DFT results

## Co5Cu3 in R-3m, +2.25% biaxial strain in the (0001) plane
DFT-PBEsol results
density of states within about 0.2 eV of the Fermi level: 1.067 states/eV per atom
spin polarisation near the Fermi level: -70.70 %
largest spin moment on one atom: 1.744 μB
energy relative to the unstrained cell: 12.56 meV/atom
mean in-plane stress, positive in tension: 9.067 GPa

## SnFeU in P-62m
PET-OMat-S (machine-learned potential) results
elastic constant C44: 74.35 GPa
Poisson's ratio (Hill average): 0.333
longitudinal speed of sound in a polycrystal: 3.894 km/s
transverse speed of sound in a polycrystal: 1.949 km/s
elastic Debye temperature: 243.1 K

## MoNb15 in Cmmm
DFT (r2SCAN) results
volume: 17.8 Å³/atom

## SrCa2In4O9 in R32
DFT (r2SCAN) results
remark: doubtful
hole mass (harmonic mean over directions): 1.903 m_e

## Cs2MgCdAg2S4 in C222
SevenNet-0+D3(BJ) (machine-learned potential) results
energy of formation: -0.92 eV/atom

## ZnInSbTe in R3m
DFT (r2SCAN) results
mean electron mass: 0.06 m_e

## InCl3, nanosheet
HSEsol results
theoretical smallest direct gap: 5.325 eV

## PbCaP2O8 in C2/c
r2SCAN-L results
volume: 13.2 Å³/atom

## NiNb2HfSi4 in Pm
DFT (r2SCAN) results
volume: 15.1 Å³/atom

## C9H3Cl2NO2S in C2/c, pressure: 4.5 GPa
HSE06+D3 results
lattice constant a: 16.87 Å
lattice constant b: 5.545 Å
lattice constant c: 18.09 Å
density: 2.200 g/cm³
mean distance to the nearest neighbour: 1.312 Å
shortest distance from C to its first shell of neighbours: 1.071 Å
experiment: C9H3Cl2NO2S (C2/c): a = 18.03 Å (single crystal, 120 K, single-crystal X-ray diffraction, on the paper's own axes)

## In2Sc2P3F3 in C2, under uniaxial strain of +1.5% in the [010] direction
hybrid DFT (HSE06) results
volume: 20.6 Å³/atom

## NbVO5 in P4/nmm
DFT-PBEsol results
bulk modulus: 96 GPa